Calculations on the (11-20) surface of InGa2Al2Sb5 (indium gallium aluminum antimonide) (space group R3m) (t_film = 4.5 Å) with r²SCAN yield an ionization potential of 5.17 eV.
Calculations on an ordered Hf0.5Zr0.5N(110) slab (space group P4/mmm) (t_film = 9.1 Å) with GGA-PBE yield a work function of 2.23 eV.
Calculations on HfTa2C3 (hafnium tantalum carbide) (space group Immm) with MACE-MPA-0 (machine-learned potential) yield a shear modulus (Hill average) of 231.2 GPa and a Young's modulus (Hill average) of 568.7 GPa.
With GGA-PBE, we obtain for a Si dopant on an As site (site 1 of 2) in ordered GaP0.5As0.5 (space group R3m) (1 out of 8) a calculated widest gap near the Fermi level of 0.876 eV and a calculated gap between filled and empty levels of 0.000 eV. Experiment gives undoped GaP0.5As0.5 (alloy, F-43m) a band gap of 2.0 eV (300 K).
Calculations on the (11-20) surface of Zn2SeTe (space group P3m1) (8.2 Å film) with LDA yield a surface energy of 0.37 J/m2.
With GGA-PBEsol, we obtain for the (11-20) surface of BeZnS2 (space group R3m) (5.4 Å film) a calculated smallest direct gap of 2.278 eV.
Calculations on a 2D sheet of Sb2SSeTe (space group Pm) (layer count 2) with PBE+D3(BJ) (remark: doubtful) yield an electron affinity of 4.43 eV.
With LDA, we obtain for a GaAl2P2As(11-20) slab (space group P3m1) (t_film = 7.8 Å) an ionization potential of 5.67 eV.
Calculations on a 2D sheet of γ-GaSe (space group R3m) (layer count 3) with PBE+D3 yield an electron effective mass of 0.13 m_e.
Calculations on ordered Ga0.75Al0.25P (space group P1) with HSE06@PBE yield a calculated widest gap near the Fermi level of 2.269 eV and a calculated gap between filled and empty levels of 2.269 eV.
Calculations on the (100) surface of Zr2Ga (space group I4/mcm) (13.2 Å film) with optB88-vdW (remark: doubtful: it includes the strain energy of another functional's geometry) yield a surface energy of 2.20 J/m2.
Calculations on a B2 AlRu(110) slab (t_film = 12.6 Å) with GGA-PBE yield a density of states within about 0.2 eV of the Fermi level of 0.960 states/eV per atom.
Calculations on a neutral Sb-on-Ga antisite (site 5 of 5) in Ga5InAs5Sb (space group P3m1) (36-atom supercell, referenced to the pure elements) with r²SCAN yield a formation energy of 2.21 eV.
Calculations on LiSnSb (lithium tin antimonide) (space group Cmc21) with GGA-PBEsol yield a volume of 24.4 Å³/atom.
Calculations on Al2In2SiO8 (space group C2/m) with PBE+D3 yield a hole mass (harmonic mean over directions) of 2.470 m_e.
Calculations on a 2D sheet of 2H-WS2 (1 monolayer) with r²SCAN yield an electron effective mass of 0.32 m_e.